Calculated properties

At the r2SCAN+U level, CsMnBr3 (Pm-3m, cubic) shows a highest magnetic moment on any atom of 4.55 Bohr magnetons, a Js of 0.00 T and an energy of the lowest non-ferromagnetic order relative to the ferromagnetic state of -27 meV per magnetic atom. Experimentally, CsMnBr3 (P63/mmc) has an ordered moment of 3.3 μB (for Mn, extrapolated to 0 K, by neutron scattering).

According to r2SCAN+rVV10, EuZnBi2 (I4/mmm, tetragonal) has a bulk modulus of 43 GPa.

At the r2SCAN level, Zr3Ir2Al (Fd-3m, cubic) shows a density ρ of 10.37 g/cc, a signed distance to the hull of all other phases (positive above) of 5 meV/atom, an E_coh per atom of 6.72 eV/atom and an electronic density of states at the Fermi level N(EF) of 0.58 per eV per atom.

According to r2SCAN+U, Li2RaCoO4 (I-42m, tetragonal) has an atomic volume of 13.6 Å3/atom.

At the PBE level, Sb4Se3 (R-3m, rhombohedral) shows an atomic volume of 29.4 Å3/atom.

According to r2SCAN+D4, Lu(OH)2Cl (P21/m) has an atomic volume of 11.3 Å3/atom. In experiments on it, the volume is 11.46 Å³/atom (140 K, diffraction).

According to PBE force theorem, Monte Carlo, Heusler Co2MnSi (Fm-3m, cubic) (transition: Curie) has a Curie temperature TC from force-theorem exchange parameters of 1047 K. Experimentally, it has a Curie temperature of 985 K (bulk).

At the r2SCAN+U level, NiAc2TcO6 (P2_1/c, monoclinic) shows an E_form of -2.76 eV/atom.

According to PBE, tetragonal ZrO2 has a density ρ of 5.91 g/cc, a signed distance to the hull of all other phases (positive above) of 36 meV/atom and an E_coh per atom of 7.53 eV/atom. Measurements on it find a density of 6.1 g/cm³ (tetragonal, high-temperature form). Measurements on ZrO2 (P21/c) find a cohesive energy of 7.59 eV per atom (atomization enthalpy at 298 K, from measured heats, thermochemical cycle).

According to HSE06, MgH2 (P6_3/mmc, hexagonal) has a calculated Eg of 0.60 eV.

At the r2SCAN+rVV10 level, Pt5S2Br6 (Immm, orthorhombic) shows an atomic volume of 23.7 Å3/atom.

At the r2SCAN level, RbLaBe4P4 (P4/mmm, tetragonal) (ISPIN = 1) shows a density ρ of 3.61 g/cc, an E_coh per atom of 4.08 eV/atom and an electronic density of states at the Fermi level N(EF) of 0.136 per eV per atom.

At the r2SCAN level, CaZnIn (P63/mmc) shows a calculated Eg of 0.00 eV.

According to r2SCAN, Zr4CSb2 (I4/mmm, tetragonal) has a bulk modulus of 113 GPa.

According to r2SCAN, Cs2WSe4 (I41/a) has a net magnetization of 0.00 μB/atom.

At the diffusion Monte Carlo on cohesion (with LDA's fixed nodes) level, Na2MgI4 (Pnma, orthorhombic) shows a DMC atomization energy per atom of 2.72 eV/atom.

At the r2SCAN+rVV10 level, NaBaP (P-62m, hexagonal) shows an E_form of -0.99 eV/atom.

At the PBE level, ZrMnSiH (P4/nmm, tetragonal) (ISPIN = 1) shows a bulk modulus of 152 GPa.

At the r2SCAN+U+rVV10 level, InF (P4/nmm, tetragonal) (ISPIN = 1) shows a calculated Eg of 0.00 eV.

At the r2SCAN+U+rVV10 level, Mn2CrBrCl5 (Pmn2_1, orthorhombic) shows an E_form of -1.44 eV/atom.

According to r2SCANh, Li2BeF4 (I-42m, tetragonal) has an atomic volume of 10.0 Å3/atom. Experimentally, Li2BeF4 (R-3) has a volume of 10.82 Å³/atom (diffraction).

At the r2SCAN+U level, LiV2F6 (P312, trigonal) shows an atomic volume of 11.0 Å3/atom.

According to r2SCAN, Mg2Ti3N5 (P-1) has an E_form of -1.65 eV/atom.

According to r2SCAN, Ca5Rh9B2Bi2 (P-6m2) has an atomic volume of 17.6 Å3/atom.